Simulation summary

When B2 ruthenium aluminide is calculated with LAK, the computed electronic band gap is 0.00 eV. Measurements on it find a band gap of 0 eV (metallic, no gap). When the Ag8Cu (0001) surface in P-31m, no. 162 (13.9 Å film) is calculated with HSE03, the computed electronic band gap is 0.00 eV. When Zr4TaN4 in I4/m, no. 87 is calculated with HISS, the computed electronic band gap is 0.00 eV. When the (11-20) surface of InVSe2 in P-6m2 (6.6 Å film) is calculated with LDA, the computed electronic band gap is 0.00 eV. We ran r²SCAN on a thin (110)-oriented layer of Sr4RhAg2 (about 13 Å thick (on the ordered crystal's own axes), with Na for the outermost Sr) and found that its computed electronic band gap is 0.00 eV. When the Tl2Pb2Se3 (110) surface in C2/m, no. 12 (12.4 Å film) is calculated with PBEsol, the computed electronic band gap is 0.70 eV. We ran HSE06+D3 on SnSiS2Se2 in P1 and found that its computed electronic band gap is 0.92 eV. We ran HSE06 on TiZn2Al5 in P-1, no. 2 and found that its computed electronic band gap is 0.00 eV. We ran EV93 on the Co2PtTe6 (11-20) surface in P-31m, no. 162 (13.4 Å film) and found that its computed electronic band gap is 0.00 eV. When ferroelectric orthorhombic zirconium dioxide is calculated with r²SCAN, the computed electronic band gap is 4.40 eV. As measured, ZrO2 (phase not stated) has a band gap of 5.8 eV. When the (010) surface of Sr3As2 in Immm (6.0 Å film) is calculated with HSE06, the computed electronic band gap is 0.96 eV. We ran LDA on the orthorhombic CsAgCl2 (001) surface (11.1 Å film) and found that its computed electronic band gap is 2.53 eV. Experiment gives CsAgCl2 (Cmcm) an optical gap of 4.38 eV (powder, indirect, microcrystals grown with NaCl additive (Na/Ag = 0.5), Tauc plot).